Computed values

Al6As5Sb in Pmm2 by GFN1-xTB (tight binding) => volume 22.2 Å³ per atom
AgCuSb in F-43m by PET-OMat-S (machine-learned potential) => volume 20.0 Å³ per atom
B1 ScS, -2.25% [001] uniaxial strain by optB86b-vdW => volume 17.1 Å³ per atom [observed: unstrained ScS (Fm-3m): volume = 17.23 Å³/atom (diffraction)]
Ag2BiGaSe4 in I-4 by DFT (LDA) => volume 26.6 Å³ per atom
CaZrGeO5 in P-1 by DFT-r2SCAN => volume 13.3 Å³ per atom
ordered HgS0.25Te0.75 in R3m by optPBE-vdW => volume 34.8 Å³ per atom
BaAuAgGe2 in F222 by HISS+SOC => volume 22.6 Å³ per atom
Y2SSe2 in R-3m by DFT (LDA) => volume 25.2 Å³ per atom
D022 TiAl3 by DFT-r2SCAN => volume 15.6 Å³ per atom
Li2AgAuTiS4 in I222 by PET-OMAD-S+D3(BJ) (machine-learned potential) => volume 18.4 Å³ per atom
L21 ZrRu2Sn, +0.5% (001) biaxial strain by MACE-MPA-0 (machine-learned potential) => volume 16.9 Å³ per atom
LaInO3 in P6_3/mmc, -3% [11-20] uniaxial strain by DFT (LDA) => volume 15.0 Å³ per atom [observed: unstrained LaInO3 (Pnma): volume = 13.97 Å³/atom (295 K, diffraction)]